Computed values

LuSc3Au4Sn4 (space group P-43m) was studied in PET-OMAD-S (machine-learned potential), where its shear modulus (Hill average) equals 41.78 GPa, its Young's modulus (Hill average) equals 109.0 GPa, its highest zone-centre vibration of the computed cell equals 217.9 cm⁻¹, its energy of mixing from ScAuSn and LuAuSn in the F-43m structure equals 5.501 meV/atom, its Poisson's ratio (Hill average) equals 0.305 and its longitudinal speed of sound in a polycrystal equals 3.916 km/s.

Within PET-MAD-S 1.6 (machine-learned potential), Li5CdAg6Sn4 (space group Fmm2, No. 42) is found to have a shear modulus (Hill average) of 20.12 GPa, a Young's modulus (Hill average) of 53.69 GPa and a highest zone-centre vibration of the computed cell of 333.2 cm⁻¹.

Within PET-OMat-S+D3(BJ) (machine-learned potential), ordered In0.75Ga0.25Te0.5Se0.5 (space group Cm, No. 8) is found to have a shear modulus (Hill average) of 14.06 GPa, a Young's modulus (Hill average) of 35.83 GPa and a Poisson's ratio (Hill average) of 0.274.

LiAgTa2Te6 (space group C2/m, No. 12) was studied in PBEsol, where its shear modulus (Hill average) equals 28.45 GPa and its Young's modulus (Hill average) equals 72.65 GPa.

CoCuGaAs (space group Pmn21) was studied in PET-OMat-S (machine-learned potential), where its shear modulus (Hill average) equals 43.40 GPa and its Young's modulus (Hill average) equals 115.5 GPa.

Ca2PtZn (space group Amm2, No. 38) was studied in PET-OMat-S (machine-learned potential), where its shear modulus (Hill average) equals 20.63 GPa, its Young's modulus (Hill average) equals 53.56 GPa, its Poisson's ratio (Hill average) equals 0.298, its longitudinal speed of sound in a polycrystal equals 3.543 km/s, its transverse speed of sound in a polycrystal equals 1.901 km/s and its elastic Debye temperature equals 216.8 K.

Hf3ZrSi4Se2S2 (space group I4mm) was studied in PBEsol (remark: doubtful), where its shear modulus (Hill average) equals 87.78 GPa, its Young's modulus (Hill average) equals 213.6 GPa, its Poisson's ratio (Hill average) equals 0.217, its longitudinal speed of sound in a polycrystal equals 5.576 km/s, its transverse speed of sound in a polycrystal equals 3.354 km/s and its elastic Debye temperature equals 429.1 K.

Si6Sn5Ge (space group Cm) was studied in GFN1-xTB (tight binding), where its shear modulus (Hill average) equals 25.48 GPa, its Young's modulus (Hill average) equals 68.32 GPa, its highest zone-centre vibration of the computed cell equals 477.4 cm⁻¹, its energy of mixing from SiGe and SiSn in the Cm structure equals -82.91 meV/atom, its Poisson's ratio (Hill average) equals 0.341 and its Vickers hardness (empirical estimate) equals 3.847 GPa.

Within MACE-MPA-0 (machine-learned potential), ordered CdSn0.5Ge0.5O3 (space group R3, No. 146) is found to have a shear modulus (Hill average) of 74.52 GPa, a Young's modulus (Hill average) of 192.3 GPa, an elastic constant C11 of 298.2 GPa, an elastic constant C12 of 133.2 GPa, an elastic constant C13 of 91.95 GPa and an elastic constant C33 of 192.2 GPa.

Na2BrCl (space group P4/mmm) was studied in SevenNet-l3i5 (machine-learned potential), where its shear modulus (Hill average) equals 11.62 GPa, its Young's modulus (Hill average) equals 29.44 GPa, its energy of mixing from NaBr and NaCl in the Fm-3m structure equals 11.38 meV/atom, its Poisson's ratio (Hill average) equals 0.266, its longitudinal speed of sound in a polycrystal equals 3.717 km/s and its transverse speed of sound in a polycrystal equals 2.098 km/s.

Within MACE-MPA-0 (machine-learned potential), MgAu2Al (space group P63/mmc, No. 194) is found to have a shear modulus (Hill average) of 35.32 GPa, a Young's modulus (Hill average) of 94.68 GPa, an elastic constant C11 of 161.2 GPa, an elastic constant C12 of 77.15 GPa, an elastic constant C13 of 71.65 GPa and an elastic constant C33 of 131.8 GPa.

Within PET-OMat-S (machine-learned potential), Ti2CoCu (space group P21/m, No. 11) is found to have a shear modulus (Hill average) of 54.02 GPa and a Young's modulus (Hill average) of 142.2 GPa.

TiPN3 (space group Amm2, No. 38) was studied in PET-OMat-S (machine-learned potential), where its shear modulus (Hill average) equals 73.59 GPa, its Young's modulus (Hill average) equals 193.8 GPa, its Poisson's ratio (Hill average) equals 0.317, its longitudinal speed of sound in a polycrystal equals 9.433 km/s, its transverse speed of sound in a polycrystal equals 4.882 km/s and its elastic Debye temperature equals 692.0 K.

In the lab, CdSe (F-43m) shows a Young's modulus of 53 GPa (film, on GaSb (211)B substrate, nanoindentation). In the lab, CdSe (P63mc) shows a shear modulus of 15.29 GPa (polycrystal, 295 K, from pulse-echo speeds of sound) and a Poisson's ratio of 0.37. zinc-blende CdSe (space group F-43m, No. 216) was studied in PBE, where its shear modulus (Hill average) equals 14.03 GPa, its Young's modulus (Hill average) equals 38.14 GPa, its elastic constant C11 equals 56.12 GPa, its elastic constant C12 equals 39.79 GPa, its elastic constant C44 equals 20.15 GPa and its Poisson's ratio (Hill average) equals 0.359.

Within PET-OMAD-S (machine-learned potential), InGa5Al3Sb3As6 (space group P31m, No. 157) is found to have a shear modulus (Hill average) of 30.51 GPa, a Young's modulus (Hill average) of 77.78 GPa, a highest zone-centre vibration of the computed cell of 322.7 cm⁻¹ and an energy of mixing from Ga2AlSbAs2 and In2AlSbAs2 in the P3m1 structure of -5.875 meV/atom.

In2GaAsSb2 (space group Imm2, No. 44) was studied in PBE (remark: doubtful), where its shear modulus (Hill average) equals 23.38 GPa, its Young's modulus (Hill average) equals 59.18 GPa, its Poisson's ratio (Hill average) equals 0.265, its Vickers hardness (empirical estimate) equals 3.531 GPa, its longitudinal speed of sound in a polycrystal equals 3.697 km/s and its transverse speed of sound in a polycrystal equals 2.089 km/s.

Within r2SCAN, rock-salt InN is found to have a shear modulus (Hill average) of 108.9 GPa, a Young's modulus (Hill average) of 273.3 GPa, an elastic constant C11 of 291.7 GPa, an elastic constant C12 of 132.7 GPa, an elastic constant C44 of 134.4 GPa and a Poisson's ratio (Hill average) of 0.255.

beta-MgCl2 (space group P-3m1, No. 164) was studied in PET-OMAD-S+D3(BJ) (machine-learned potential), where its shear modulus (Hill average) equals 18.72 GPa, its Young's modulus (Hill average) equals 46.96 GPa, its elastic constant C11 equals 82.95 GPa, its elastic constant C12 equals 24.89 GPa, its elastic constant C13 equals 12.66 GPa and its elastic constant C33 equals 41.25 GPa.

Within r2SCAN, ordered Sn0.25Si0.25Ge0.5O2 (space group Immm, No. 71) is found to have a shear modulus (Hill average) of 130.3 GPa, a Young's modulus (Hill average) of 331.1 GPa and an energy of mixing from SnGeO4 and SiGeO4 in the Cmmm structure of 40.00 meV/atom.

Pb6SSe2Te3 (space group C2/m, No. 12) was studied in PET-OMat-S (machine-learned potential), where its shear modulus (Hill average) equals 20.02 GPa, its Young's modulus (Hill average) equals 52.10 GPa, its Poisson's ratio (Hill average) equals 0.301, its longitudinal speed of sound in a polycrystal equals 2.999 km/s, its transverse speed of sound in a polycrystal equals 1.600 km/s and its elastic Debye temperature equals 167.4 K.

ordered Hg0.5Cd0.5Se0.5Te0.125S0.375 (space group Imm2, No. 44) was studied in Stillinger-Weber (force field), where its shear modulus (Hill average) equals 25.68 GPa, its Young's modulus (Hill average) equals 66.70 GPa, its highest zone-centre vibration of the computed cell equals 345.7 cm⁻¹ and its energy of mixing from HgCdSeTe and HgCdSeS in the Pmm2 structure equals 10.12 meV/atom.

Within MACE-MPA-0 (machine-learned potential), Nb2Ti2CN3 (space group I4/mmm, No. 139) is found to have a shear modulus (Hill average) of 149.5 GPa, a Young's modulus (Hill average) of 381.1 GPa, a highest zone-centre vibration of the computed cell of 643.0 cm⁻¹, an energy of mixing from NbTiN2 and NbTiC2 in the P4/mmm structure of -18.75 meV/atom, a Poisson's ratio (Hill average) of 0.274 and a longitudinal speed of sound in a polycrystal of 8.422 km/s.

Sc2Ge2S5 (space group P-3m1, No. 164) was studied in rVV10, where its shear modulus (Hill average) equals 24.13 GPa, its Young's modulus (Hill average) equals 61.69 GPa, its elastic constant C11 equals 110.1 GPa, its elastic constant C12 equals 32.58 GPa, its elastic constant C13 equals 21.93 GPa and its elastic constant C33 equals 63.12 GPa.

Within MACE-MPA-0 (machine-learned potential), ordered Na0.5Li0.5BaPdH3 (space group P-3m1, No. 164) is found to have a shear modulus (Hill average) of 10.23 GPa, a Young's modulus (Hill average) of 28.32 GPa, a highest zone-centre vibration of the computed cell of 1469 cm⁻¹, an energy of mixing from NaBaPdH3 and LiBaPdH3 in the P63/mmc structure of 0.340 meV/atom and a Poisson's ratio (Hill average) of 0.384.

ScSbSe2Te (space group R3m, No. 160) was studied in MACE-MPA-0+D3(BJ) (machine-learned potential), where its shear modulus (Hill average) equals 20.75 GPa, its Young's modulus (Hill average) equals 51.64 GPa, its elastic constant C11 equals 70.29 GPa, its elastic constant C12 equals 15.46 GPa, its elastic constant C13 equals 16.46 GPa and its elastic constant C33 equals 65.86 GPa.

IrCo4 (space group C2/m) was studied in SevenNet-l3i5 (machine-learned potential), where its shear modulus (Hill average) equals 104.8 GPa, its Young's modulus (Hill average) equals 268.4 GPa, its Poisson's ratio (Hill average) equals 0.281, its longitudinal speed of sound in a polycrystal equals 5.312 km/s, its transverse speed of sound in a polycrystal equals 2.934 km/s and its elastic Debye temperature equals 429.0 K.

Within MACE-MPA-0 (machine-learned potential), LiCo2 (space group P63/mmc, No. 194) is found to have a shear modulus (Hill average) of 46.92 GPa, a Young's modulus (Hill average) of 121.2 GPa, an elastic constant C11 of 175.5 GPa, an elastic constant C12 of 68.32 GPa, an elastic constant C13 of 59.02 GPa and an elastic constant C33 of 150.4 GPa.

In experiments on FeCoNi (alloy, Fm-3m), the shear modulus is 65 GPa (isotropic average from single-crystal sound velocities) and the Young's modulus is 174 GPa (isotropic average from single-crystal sound velocities). Within SevenNet-0 (machine-learned potential), FeCoNi (space group I4mm) (remark: doubtful: it relaxed to a cell whose proportions differ from the given one's by over 8%) is found to have a shear modulus (Hill average) of 42.99 GPa, a Young's modulus (Hill average) of 103.2 GPa, an elastic constant C11 of 116.9 GPa, an elastic constant C12 of -4.06 GPa, an elastic constant C13 of 51.51 GPa and an elastic constant C33 of 97.71 GPa.

TiSiN2O (space group Cc) was studied in MACE-MPA-0 (machine-learned potential), where its shear modulus (Hill average) equals 32.39 GPa, its Young's modulus (Hill average) equals 85.30 GPa, its Poisson's ratio (Hill average) equals 0.317, its longitudinal speed of sound in a polycrystal equals 6.601 km/s, its transverse speed of sound in a polycrystal equals 3.418 km/s and its elastic Debye temperature equals 468.5 K.

Within PET-OMAD-S (machine-learned potential), Sc2MgS4 (space group Fd-3m, No. 227) is found to have a shear modulus (Hill average) of 22.34 GPa, a Young's modulus (Hill average) of 60.66 GPa, an elastic constant C11 of 89.84 GPa, an elastic constant C12 of 61.64 GPa and an elastic constant C44 of 30.42 GPa.

Measurements on MnFeCoNi (Fm-3m) find a shear modulus of 77 GPa (polycrystal) and a Poisson's ratio of 0.22 (polycrystal). MnFeCoNi (space group Pmm2) was studied in PET-OMat-S (machine-learned potential), where its shear modulus (Hill average) equals 103.9 GPa, its Young's modulus (Hill average) equals 242.1 GPa, its Poisson's ratio (Hill average) equals 0.165, its longitudinal speed of sound in a polycrystal equals 5.410 km/s, its transverse speed of sound in a polycrystal equals 3.428 km/s and its elastic Debye temperature equals 509.1 K.

Within SevenNet-l3i5 (machine-learned potential), Ta3Ge4Si2 (space group C222, No. 21) is found to have a shear modulus (Hill average) of 76.70 GPa, a Young's modulus (Hill average) of 197.7 GPa, a Poisson's ratio (Hill average) of 0.289, a longitudinal speed of sound in a polycrystal of 5.003 km/s, a transverse speed of sound in a polycrystal of 2.727 km/s and an elastic Debye temperature of 360.0 K.